At the DFT-PBEsol level, HfZrN2O (I4mm) (at 9 GPa) (remark: without LO-TO splitting) shows a highest optical phonon frequency at Γ of 845 cm^-1.

According to DFT-PBEsol, Pb4CGe3 (P-4m2, #115) (+1.5% biaxial strain in the (001) plane) has a N(E) within ~0.2 eV of E_F of 0.261 states/eV per atom, an energy difference ΔE with respect to the unstrained lattice of 2.293 meV atom⁻¹ and a mean in-plane normal stress in the tension-positive convention of 0.860 GPa.

At the hybrid DFT (HSE06) level, TiIr7 intermetallic (Fm-3m, #225) (-2% biaxial strain in the (001) plane) shows a N(E) within ~0.2 eV of E_F of 0.659 states/eV per atom, an energy difference ΔE with respect to the unstrained lattice of 24.76 meV atom⁻¹ and a mean in-plane normal stress in the tension-positive convention of -14.77 GPa.

At the r2SCAN+D3(BJ) level, chalcopyrite CuGaSe2 (I-42d) (+2.25% biaxial strain in the (110) plane) shows a calculated lowest direct bandgap of 0.510 eV. Experimentally, unstrained CuGaSe2 (I-42d) has a band gap of 1.7 eV (experimental value quoted from Samanta).

At the vdW-DF3-opt2 level, HfTiMoCu intermetallic (P4mm, #99) shows a V/N of 16.1 A^3/atom.

According to DFT-PBEsol, the barium zinc germanide BaZnGe3 (I4mm, #107) has a V/N of 21.8 A^3/atom.

At the DFT-PBEsol level, Ag2CdSiSeTe3 (Cm) (remark: doubtful: the gap is so narrow that the bands may be inverted) shows a directional harmonic mean hole mass ⟨1/m_h*⟩⁻¹ of 0.283 m_0.

According to DFT-PBEsol, the sodium lithium nitride NaLi2N9 (C2/m, #12) has a highest Gamma-point phonon wavenumber of the calculated cell of 2190 cm^-1 and an energy of mixing ΔE_mix (reference states: NaN3 and LiN3, both in space group R-3m) of 8.190 meV atom⁻¹.

At the PBEsol+D3(BJ) level, Cd3Au3Ag2 intermetallic (C2/m, #12) (remark: doubtful: it includes the strain energy of another functional's geometry) shows a ΔE_f of -0.11 eV atom⁻¹.

According to hybrid DFT (HSE06), C9Si (R3m, #160) has a calculated energy gap of 1.74 eV.

According to r2SCAN+D3(BJ), SnGe5P6 (Cm, #8) has a ρ_calc of 4.114 g/cm3, a mean nearest-neighbour (NN) spacing of 2.355 Å, a unit-cell edge length a of 6.362 Å, a b-axis length of 11.02 Å, a lattice parameter c of 7.974 Å and a conventional unit cell angle β of 105.4 deg.

According to DFT (r2SCAN), W2Mo2Si7Ge (I4mm, #107) (at 4.5 GPa) has a relative change in volume ΔV/V_0 of -1.946 %.

At the DFT (r2SCAN) level, InAlAsP (P2221) shows a ρ_calc of 4.252 g/cm3, a mean nearest-neighbour (NN) spacing of 2.456 Å, a unit-cell edge length a of 5.781 Å, a b-axis length of 5.793 Å, a lattice parameter c of 5.778 Å and a ⟨d_NN⟩ (P site, 4-fold coordination) of 2.480 Å.

According to DFT (r2SCAN), the titanium nitride Ti4N3 (R-3m, #166) has a V/N of 10.7 A^3/atom.

At the SCAN level, Mg3Y3Zn2Al (P-62m) shows a V/N of 22.9 A^3/atom.

According to DFT (r2SCAN), Ni3Cu2Pt intermetallic (C2/m, #12) has a mean interatomic distance between platinum and its 12 nearest neighbouring atoms of 2.554 Å and a mean interatomic distance between copper and its 12 nearest neighbouring atoms of 2.550 Å.

At the r2SCAN+rVV10 level, the niobium cobalt ruthenium silicide NbCoRuSi2 (I-4m2, #119) (remark: doubtful: it includes the strain energy of another functional's geometry) shows a ΔE_f of -0.44 eV atom⁻¹.

At the DFT (r2SCAN) level, hexagonal WSi2 (P6222) (+0.5% uniaxial strain along [1-100]) shows a unit-cell edge length a of 4.597 Å, a lattice parameter c of 6.598 Å, a ρ_calc of 9.930 g/cm3, a mean nearest-neighbour (NN) spacing of 2.561 Å, a shortest Si–neighbor distance in the first coordination shell of 2.554 Å and a largest Si–ligand distance in the first coordination shell of 2.683 Å. Experiment gives unstrained WSi2 (CrSi2 type (C40), P6222) a density of 10.12 g/cm³ (X-ray density). Experiment gives unstrained WSi2 (CrSi2 type, hexagonal, P6222) a = 4.614, c = 6.414 Å (300 K).

At the DFT (r2SCAN) level, Ni4Au intermetallic (R-3m, #166) (at 4 GPa) (remark: without LO-TO splitting) shows a highest optical phonon frequency at Γ of 294 cm^-1.

According to MACE-MPA-0 (machine-learned potential), La2PdCu (Amm2) has a ΔE_f of -0.50 eV atom⁻¹.

According to MS-B86bl, the lanthanum scandium sulfide La3ScS4 (Cmmm, #65) (on the lattice of La3YS4) has a N(E) within ~0.2 eV of E_F of 0.558 states/eV per atom.

At the PET-OMat-S (machine-learned potential) level, Zr5Sn intermetallic (Cmmm, #65) shows a lowest zone-center optical phonon frequency (negative if imaginary) of 98.18 cm^-1.

At the rev-vdW-DF2 level, RuWCN (I41md, #109) shows a N(E) within ~0.2 eV of E_F of 0.611 states/eV per atom.

At the DFT (r2SCAN) level, the chromium tin oxide CrSnO2 (P63/mmc, #194) shows a V/N of 13.3 A^3/atom.